{"formula": "In3Al2GaSb6", "sg": "P31m, No. 157", "xc": "HSE06", "calculated smallest valence-to-conduction band gap at the same k-point [eV]": 0.765}
{"formula": "AuIn3P2Se2", "sg": "P-4m2, No. 115", "case": "keeping the AgIn3P2Se2 lattice", "xc": "HSE06", "calculated smallest valence-to-conduction band gap at the same k-point [eV]": 0.235}
{"formula": "Pb3Hf2O7", "sg": "I4/mmm, No. 139", "xc": "r2SCAN", "calculated smallest valence-to-conduction band gap at the same k-point [eV]": 2.478}
{"formula": "FeSi-type RuSi", "xc": "HSE12s", "calculated smallest valence-to-conduction band gap at the same k-point [eV]": 0.840, "expt.": "band gap = 0.26 eV (electrical transport)"}
{"formula": "delafossite YCuO2", "sg": "R-3m", "case": "-1% biaxial strain in the (11-20) plane", "xc": "DD-RSH-CAM+SOC", "calculated smallest valence-to-conduction band gap at the same k-point [eV]": 5.016}
{"formula": "Sr2CdBi2", "sg": "Cmc2_1, No. 36", "xc": "DD-r2SCANH+SOC", "calculated smallest valence-to-conduction band gap at the same k-point [eV]": 0.181}
{"formula": "CdZnSSe", "sg": "P-4m2, No. 115", "xc": "HSE06", "calculated smallest valence-to-conduction band gap at the same k-point [eV]": 2.074, "expt.": "Cd0.5Zn0.5S0.5Se0.5 (wurtzite, P63mc): band gap = 2.45 eV (film, 300 K, optical transmission)"}
{"formula": "LiGaO2", "sg": "I-42d", "xc": "HSE06", "calculated smallest valence-to-conduction band gap at the same k-point [eV]": 5.081, "expt.": "LiGaO2 (orthorhombic, Pna21): band gap = 5.6 eV"}
{"formula": "InGaAl2O6", "sg": "R-3", "case": "+1% uniaxial strain along [0001], other dimensions held", "xc": "HISS", "calculated smallest valence-to-conduction band gap at the same k-point [eV]": 6.218}
{"formula": "ScInGaN3", "sg": "P3m1, No. 156", "case": "under 3 GPa", "xc": "HSE06", "calculated smallest valence-to-conduction band gap at the same k-point [eV]": 3.000}
{"formula": "Mg2Bi2O7", "sg": "C2/m, No. 12", "xc": "r2SCAN", "calculated smallest valence-to-conduction band gap at the same k-point [eV]": 1.127}
{"formula": "B4PAs2Sb", "sg": "Pmm2", "xc": "ωB97X", "calculated smallest valence-to-conduction band gap at the same k-point [eV]": 5.969}